Calculated properties

Within r2SCAN, Ba2GdO6Pu [#225] is found to have an average volume per atom of 16.8 Å³/atom.
K at an interstitial site in monoclinic hafnium(IV) oxide [#14] (in the growth regime where the defect forms most readily) was studied in r2SCAN with HSE06 band edges (remark: further charges may be stable), where its E_form at the VBM (q = +1) equals 1.63 eV and its E_form at the VBM (q = 0) equals 6.55 eV.
GaY8Zn2 [#12] was studied in r2SCAN, where its Θ_CW equals 30 K.
Positive charge carriers (holes) in Te2Y [#129] was studied in r2SCAN + spin-orbit coupling (remark: The undoped crystal's own electrons and holes change the coefficient by 10 μV/K or more up to 10²⁰ per cm³ at 300 K, up to 10²¹ at 600 K and up to 10²¹ at 900 K, and the second set's often at heavier doping and lower temperature too. Those values hang on the overlap, and on giving electrons and holes the same relaxation time. r2SCAN can close a real gap), where its Seebeck coefficient S at T = 300 K and doping concentration 1e+20 cm⁻³ equals 1 μV K⁻¹.
Within r2SCAN + spin-orbit coupling, MnInGaO4 [Imma] is found to have a magnetocrystalline anisotropy energy of 0.0067 meV per magnetic atom.
Within r2SCAN+rVV10, FrPdPo [#12] is found to have a lowest-energy plasmon of 15.12 eV and a hyperbolic window width of 0.71 eV.
Mn3Fe [Pmmm] was studied in r2SCAN + spin-orbit coupling, where its magnetocrystalline anisotropy coefficient equals 1.21 MJ/m³, its magnetocrystalline anisotropy energy equals 0.10 meV per magnetic atom, its μ₀H_a equals 2.5 T, its magnetic hardness parameter equals 1.00 and its theoretical maximum energy product equals 302 kJ/m³.
Within r2SCAN with HSE06 band edges, N at the O position in Ge2K2O7Zr [#15] (Wyckoff site 4e at 0, 0.14, 0.25, growth conditions giving the lowest defect formation energy) is found to have an E_form at the VBM (q = +2) of -0.16 eV.
TiS3 [P21/m] (on the r2SCAN+rVV10 structure) was studied in G0W0 and the Wannier-Mott model, for the lowest exciton, which may be dark or indirect (remark: with the binding by the Wannier–Mott model), where its calculated optical bandgap equals 1.03 eV. Measurements on it find an optical gap of 1.07 eV (at an unstated temperature, from the photocurrent's spectrum, on interconnected ribbons).
Within G0W0@r2SCAN, plus r2SCAN's shift by spin-orbit coupling, wurtzite silver monoiodide (r2SCAN+rVV10 optimized structure) is found to have a calculated band-gap energy of 2.92 eV. When it is measured, the band gap is 2.8 eV (wurtzite, 300 K).
AuPt4Zn [#123] was studied in r2SCAN, where its main component V_zz of the EFG tensor at Au equals -2.25 ×10²¹ V/m², its η of the EFG at Au equals 0.00, its Au quadrupolar coupling constant C_Q (absolute value) equals 29.8 MHz and its position of the highest-frequency peak in the gold NQR spectrum equals 14.9 MHz.
Within r2SCAN, the 197Au Mössbauer spectrum of Au2Ba2Mg [#72] is found to have a QS(Au) of 2.22 mm/s, a main component V_zz of the EFG tensor at Au of 20.2 ×10²¹ V/m² and a η of the EFG at Au of 0.47.
Cl8Hg2KMn [#2] was studied in r2SCAN+U+rVV10, where its Hg quadrupolar coupling constant C_Q (absolute value) equals 169 MHz, its position of the highest-frequency peak in the mercury NQR spectrum equals 87.7 MHz, its main component V_zz of the EFG tensor at Mn equals -0.95 ×10²¹ V/m², its η of the EFG at Mn equals 0.96, its Mn quadrupolar coupling constant C_Q (absolute value) equals 7.59 MHz and its position of the highest-frequency peak in the manganese NQR spectrum equals 2.02 MHz.
Within r2SCAN+rVV10, BrCsHg2S2 [#59] is found to have a main component V_zz of the EFG tensor at Hg of -71.7 ×10²¹ V/m² and a η of the EFG at Hg of 0.25.
Within r2SCAN+rVV10 with HSE06 band edges, hexagonal actinium bromide (10-11) covered by tetragonal lead chlorofluoride (001) (remark: this method missed its lab check) is found to have a CBM of the film relative to the substrate of -1.46 eV.
Cl on O's site in Ruddlesden-Popper Sr2TiO4 [I4/mmm] (site 4e at 0 0 0.16, in the growth that favours it most) was studied in r2SCAN with HSE06 band edges (remark: further charges may be stable), where its E_form at the VBM (q = 0) equals 0.96 eV.
Within r2SCAN, Mg2PtZn [#119] is found to have a main component V_zz of the EFG tensor at Pt of -13.4 ×10²¹ V/m² and a η of the EFG at Pt of 0.00.
the ML gallium(II) sulfide/1T-TaSe2 interface was studied in r2SCAN+rVV10, where its vacuum level (VL) shift due to the added sheet equals -0.086 eV.
A native O interstitial in O6ScY3 [#148] was studied in HSE06, where its E_ZPL (electron capture, initial charge +1) equals 5.34 eV.
Within r2SCAN with HSE06 band edges, C on N's site in Al6C3N2 [R-3m] (in the growth that favours it most) (remark: further charges may be stable) is found to have a midgap formation energy of 0.06 eV.
The 193Ir Mössbauer spectrum of CaIrLaSr2 [#123] was studied in r2SCAN, where its QS(Ir) equals 3.17 mm/s, its main component V_zz of the EFG tensor at Ir equals 20.6 ×10²¹ V/m² and its η of the EFG at Ir equals 0.00.
Cu3MgFe2O8 [R-3m] was studied in HSE06, where its maximum absolute site-projected moment within Fe spheres equals 3.93 Bohr magnetons, its maximum absolute site-projected moment within Cu spheres equals 1.03 Bohr magnetons and its maximum absolute site-projected moment within O spheres equals 0.15 Bohr magnetons.
The 193Ir Mössbauer spectrum of Ca2IrO6Sr2 [#5] was studied in r2SCAN, where its QS(Ir) equals -4.66 mm/s, its main component V_zz of the EFG tensor at Ir equals -29.1 ×10²¹ V/m² and its η of the EFG at Ir equals 0.48.
Within GW (G0W0@r2SCAN), AgInTe2 (silver indium ditelluride) [#122] is found to have a calculated lowest direct bandgap of 1.11 eV, a calculated band gap with SOC of 0.93 eV and a calculated smallest same-k valence-to-conduction gap with SOC of 0.93 eV. Experimentally, it has a smallest direct gap of 1.12 eV (300 K, absorption) and a band gap of 0.96 eV.